Computed values

Q: What does rev-vdW-DF2 give for Ga2TeS4 (space group C2/m, no. 12)?
A: The me* is 0.41 m_0.

Task: estimate the DFT-PBEsol result for SrCu3 (space group R-3m, no. 166).
Answer: average DOS within approximately ±0.4 eV of the Fermi level 0.400 states/eV per atom

Q: What does DFT-HSE06 give for HfGeO4(110) (space group I41/amd, no. 141) (11.8 Å thick film)?
A: The calculated electronic band gap is 5.34 eV.

Q: What does DFT (LDA) give for V4O9N (space group P1, no. 1) (two dopants in close proximity)?
A: The total spin magnetic moment of the cell is 2 μB and the largest atomic spin magnetic moment is 1.683 μB.

Task: estimate the BEEF-vdW result for W substituting for Sn in RuSn2 (space group I4/mcm) (1 in 16).
Answer: average DOS within approximately ±0.4 eV of the Fermi level 0.602 states/eV per atom

Task: estimate the r2SCAN+D3(BJ)-ATM result for PtCuAl4(100) (space group C2/m, no. 12) (20.2 Å thick film).
Answer: surface energy γ 1.55 J m-2

Task: estimate the DFT-r2SCAN result for Sn substituting for S in orthorhombic AgCNS (space group Pnnm) (1 in 8).
Answer: lattice constant a 7.006 Å, lattice constant b 11.46 Å, c-axis length 4.117 Å, mean separation between the doped site and its nearest neighbour (NN) 2.192 Å and change in average atomic volume 1.901 %

Task: estimate the DFT-r2SCAN result for Zr2AuAg(110) (space group P4mm, no. 99) (4.9 Å thick film).
Answer: vacuum work function 4.06 eV

Task: estimate the PET-OMat-S (machine-learned potential) result for the Sc(Si)⁰ defect (next to 6 Sc and 3 Zr) in ScZrSi (space group P-62m, no. 189) (relative to the pure elements, supercell of 27 atoms).
Answer: formation energy 3.69 eV

Q: What does HSEsol+SOC give for CaTi2WO8(100) (space group C2/m, no. 12) (10.5 Å thick film)?
A: The E_vac − E_VBM is 7.86 eV.

Q: What does DFT-HSE06 give for the (110) surface of Ta3In (space group P4/mmm) (4.8 Å film)?
A: The calculated electronic band gap is 0.00 eV.

Task: estimate the DFT-PBEsol result for the Ag(Au) defect in YPtAuIn (space group F-43m, no. 216) (1 out of 8).
Answer: average DOS within approximately ±0.4 eV of the Fermi level 0.462 states/eV per atom

Task: estimate the DFT-r2SCAN result for TmSeO3Cl (space group Pnma, no. 62).
Answer: magnetic moment 0.33 μ_B/atom

Task: estimate the DFT-PBEsol result for the V(Cd)⁰ defect (site 4 of 5) in Cd5HgSeTe5 (space group P3m1, no. 156) (36-site supercell) (remark: doubtful).
Answer: total spin magnetic moment of the cell 0.336 μB and largest atomic spin magnetic moment 0.031 μB

Task: estimate the SevenNet-0 (machine-learned potential) result for RuRhPt2Co2Al6 (space group I4mm, no. 107).
Answer: Hill-averaged shear modulus GH 42.57 GPa, VRH Young's modulus 118.8 GPa, maximum phonon frequency at Γ (simulation cell) 353.2 1/cm, ΔH_mix relative to RuPtCoAl3 (P4mm) and RhPtCoAl3 (P4mm) -4.244 meV per atom, ν (Hill average) 0.396 and longitudinal acoustic velocity (polycrystalline average) 5.201 km/s

Task: estimate the DFT-r2SCAN result for VNi2Ga (space group Fm-3m).
Answer: lattice constant a 5.741 Å
Experimentally, it has a = 5.806 Å (diffraction).

Q: What does DFT-r2SCAN give for Cu2FeSnS4(100) (space group I-42m, no. 121) (13.5 Å thick film) (remark: not the ground state)?
A: The average DOS within approximately ±0.2 eV of the Fermi level is 0.298 states/eV per atom, the electron spin polarization in an energy window around EF is 46.52 % and the largest atomic spin magnetic moment is 3.429 μB.

Q: What does AM05 give for La2CrNiO6 (space group R-3, no. 148)?
A: The average DOS within approximately ±0.4 eV of the Fermi level is 0.466 states/eV per atom, the electron spin polarization in an energy window around EF is 77.49 % and the largest atomic spin magnetic moment is 1.977 μB.

Q: What does HSE12 give for the (010) surface of Y2Ni2Sn (space group Immm) (8.3 Å film)?
A: The vacuum work function is 3.50 eV.

Q: What does DFT-PBEsol give for the (010) surface of Ba4SrAu (space group P21/m) (16.7 Å film)?
A: The surface energy γ is 0.36 J m-2.

Q: What does DFT-r2SCAN give for the Ga(Au)⁰ defect (10-fold site) in Au7GaSn2Sb2 (space group I4/mmm, no. 139) (relative to the pure elements, supercell of 24 atoms) (remark: doubtful)?
A: The formation energy is -0.05 eV.

Q: What does AM05 give for double perovskite Y2CoMnO6(010) (11.1 Å thick film)?
A: The vacuum work function is 4.46 eV.

Task: estimate the DFT-HSE06 result for Pb substituting for Hf (site 1 of 2) in Hf2TaNb3N6 (space group P3m1) (1 in 8) (remark: doubtful: the average over energy may be far from the value at the Fermi level itself, and can even change the other way).
Answer: average DOS within approximately ±0.4 eV of the Fermi level 0.206 states/eV per atom

Q: What does DFT-r2SCAN give for Rh2ZnSn4(10-11) (space group R-3m, no. 166) (3.7 Å thick film)?
A: The vacuum work function is 4.36 eV.

Q: What does PET-OMat-S (machine-learned potential) give for Ta2VNi6Zn3 (space group Cmmm, no. 65)?
A: The transverse acoustic velocity vT in polycrystalline form is 2.577 km/s and the Debye temperature derived from elastic moduli is 367.4 K.

Task: estimate the DFT-PBEsol result for MgY2Sc (space group P4/mmm, no. 123).
Answer: lowest optical-branch frequency at the BZ center (negative for an imaginary mode) 85.65 1/cm

Q: What does revPBE0 give for Mg2Ge2P3Sb (space group C2, no. 5)?
A: The calculated electronic band gap is 2.32 eV.

Task: estimate the DFT-r2SCAN result for SrPbCrReO6 (space group F-43m) (remark: doubtful).
Answer: magnetic moment 0.10 μ_B/atom

Task: estimate the DFT-HSE06 result for a neutral In vacancy (site 4 of 5) in In5Al3Sb8 (space group Pm) (32-atom cell, from the pure elements) (remark: doubtful: it includes the strain energy of another functional's geometry).
Answer: formation energy 3.26 eV

Task: estimate the DFT-PBEsol result for the (010) surface of BaC2 (space group C2/c) (4.7 Å film).
Answer: calculated electronic band gap 2.64 eV

Task: estimate the SevenNet-l3i5 (machine-learned potential) result for Y3Mg2Ga (space group C2/m, no. 12).
Answer: C44 14.83 GPa, ν (Hill average) 0.335, longitudinal acoustic velocity (polycrystalline average) 4.143 km/s, transverse acoustic velocity vT in polycrystalline form 2.063 km/s and Debye temperature derived from elastic moduli 234.2 K

Q: What does DFT-r2SCAN give for CrCu8 (space group I4/mmm, no. 139)?
A: The average DOS within approximately ±0.2 eV of the Fermi level is 0.326 states/eV per atom, the electron spin polarization in an energy window around EF is -7.06 % and the largest atomic spin magnetic moment is 3.553 μB.